compound  symmetry  case  functional  remark  result  experiment
ordered CdS0.25Se0.75  P3m1, no. 156  -  HSE06@PBE  -  calculated largest spacing between adjacent energy levels near the Fermi level 1.446 eV; calculated gap between the highest occupied and lowest unoccupied levels 1.446 eV  -
Bi2 Mn1 Te4  R-3m, no. 166  2D slab, 2 layers  vdW-DF-cx  -  total magnetic moment per atom 0.71 μB/atom  -
MnP-type NiSi  Pnma  -  revPBE  -  D(E) averaged from about 0.2 eV below to about 0.2 eV above E_F 0.259 states/eV per atom  -
S1 Se1 W1  P3m1, no. 156  phosphorus incorporated on the sulfur sublattice (site 3 of 4), 1 in 12  PBE+D3(BJ)  -  cell length a 3.221 Å; length of lattice vector c 24.62 Å; ⟨d_NN⟩ (dopant site, 3-fold coordination) 2.436 Å; volume change per atom -0.664 %  -
Ga3AlAs4  P3m1  -  MS2  -  calculated largest spacing between adjacent energy levels near the Fermi level 0.784 eV; calculated gap between the highest occupied and lowest unoccupied levels 0.784 eV  Ga0.75Al0.25As (alloy, F-43m): band gap = 1.81 eV (film, 300 K, direct, reflectivity)
Mo1 S4 Zr1  P-6m2, no. 187  -  GFN1-xTB (tight binding)  doubtful: it relaxed to a cell whose proportions differ from the given one's by over 8%  single-crystal elastic constant C33 76.06 GPa; single-crystal elastic constant C44 7.17 GPa; ν (Hill average) 0.332  -
ordered In0.5Al0.375Ga0.125P0.75As0.25  Pm, no. 6  -  PW91  -  hole effective mass (harmonic mean over directions) 0.154 m_0  -
Ga1 Sb1 Se2 Te1  R3m, no. 160  2D slab, 1 layer  PBE+D3(BJ)  doubtful  valence band maximum below the vacuum level 5.26 eV  -
Fe2 Ga1 Pr1 Sb1 (100)  I4mm, no. 107  6.1 Å film  LDA  doubtful  surface energy 1.79 J m-2  -
Al2 Ga1 Ti3 (001)  P2/m, no. 10  20.8 Å film  LDA  doubtful: it includes the strain energy of another functional's geometry  surface energy 1.97 J m-2  -
Mg1 Pb2 Se1 Te2 (110)  I4mm, no. 107  6.3 Å film  PBEsol  -  E_vac − E_CBM 4.04 eV  -
Bi2 Ge1 Te4  R-3m, no. 166  2D slab, 1 layer  SCAN  -  E_vac − E_CBM 4.22 eV  -
PbHCl  P63/mmc  neutral Cl vacancy, 24-atom cell  PBEsol  -  D(E) averaged from about 0.4 eV below to about 0.4 eV above E_F 0.158 states/eV per atom  -
C4 Ta3 Zr1  Pm-3m, no. 221  -  PET-OMAD-S (machine-learned potential)  -  formation enthalpy -0.77 eV atom⁻¹  -
As2 Ga3 P1  P3m1, no. 156  selenium incorporated on the phosphorus sublattice, 1 in 4  PBE  doubtful  energy of substitution 0.31 eV  -
C15 YAl2  -  germanium incorporated on the aluminum sublattice, 1 in 16  PBEsol  -  energy of substitution -0.26 eV  -
C3 Ge1 Si4  Amm2, no. 38  phosphorus incorporated on the germanium sublattice, 1 in 4  PBEsol  -  energy of substitution -1.52 eV  -
Pb4 Se5 Sn1  I4/mmm, no. 139  -  HSE06  doubtful: the k-points may have missed a band edge, or a crossing of bands  calculated band gap E_g 0.37 eV  -
ordered In0.25Ga0.25Al0.5N  P-42m, no. 111  carbon incorporated on the nitrogen sublattice, 1 in 16  PBEsol  -  cell length a 4.572 Å; length of lattice vector c 4.565 Å; ⟨d_NN⟩ (dopant site, 4-fold coordination) 2.027 Å; volume change per atom 0.864 %  -
Ag1 Cd1 Sb3  I4mm, no. 107  2D slab, 3 layers  r2SCAN+SOC  -  D(E) averaged from about 0.2 eV below to about 0.2 eV above E_F 0.394 states/eV per atom  -
orthorhombic CaF2  -  neutral calcium vacancy, 24-atom cell, F-rich  SevenNet-0 (machine-learned potential)  -  defect formation enthalpy ΔH_f 1.35 eV  -
bcc Fe  Im-3m  -  WC  -  D(E) averaged from about 0.2 eV below to about 0.2 eV above E_F 0.950 states/eV per atom; mean Fermi speed 4.235 10⁵ m/s; near-E_F spin polarization 42.72 %; highest spin moment of any atom 2.089 Bohr magnetons  ordered moment = 2.2 μB (for Fe, neutron scattering)
ordered GaAs0.8Sb0.2  Cm, no. 8  germanium incorporated on the arsenic sublattice (site 2 of 4), 1 in 12  LDA  -  cell length a 6.995 Å; lattice constant b 4.042 Å; length of lattice vector c 16.66 Å; ⟨d_NN⟩ (dopant site, 4-fold coordination) 2.409 Å; volume change per atom -0.536 %  -
C2 P1 Si5  Cm, no. 8  close pair  PBE  -  minimum distance between the two phosphorus atoms 2.308 Å  -
rhombohedral CrCl3  -  2D slab, 1 layer  r²SCAN  -  valence band maximum below the vacuum level 7.42 eV  -
SrLi4CTe  R3m  (11-20) surface, 4.3 Å film  PBE  doubtful: the cells may differ in a second way, such as a distortion that only some of them made, so their differences needn't come from the stated change  E_vac − E_CBM 2.56 eV  -
ordered LaB2O4Br0.5Cl0.5  P1, no. 1  -  PBE  doubtful: it includes the strain energy of another functional's geometry  formation enthalpy -2.70 eV atom⁻¹  -
hcp Rh (10-11)  P63/mmc, no. 194  10.4 Å film  PBE  -  surface energy 2.14 J m-2  -
SnGe  P-3m1  Sb substituting for Ge, 1 in 18  r²SCAN  -  cell length a 4.351 Å; length of lattice vector c 7.204 Å; ⟨d_NN⟩ (dopant site, 4-fold coordination) 2.803 Å; volume change per atom 1.811 %  -
Au1 Sb1 Te2  R3m, no. 160  silver incorporated on the gold sublattice, 1 in 7  PBE+D3(BJ)  -  D(E) averaged from about 0.4 eV below to about 0.4 eV above E_F 0.582 states/eV per atom  -
Ge4 Si2 Ta3 (001)  C2, no. 5  13.4 Å film  optB86b-vdW  doubtful: it includes the strain energy of another functional's geometry  surface energy 2.29 J m-2  -
Nb2W2S3Se4Te  Cm  -  r2SCAN+rVV10  doubtful: it includes the strain energy of another functional's geometry  energy relative to the composition-weighted average of W4S3Se4Te and Nb4S3Se4Te in their Cm forms 5.982 meV/atom  -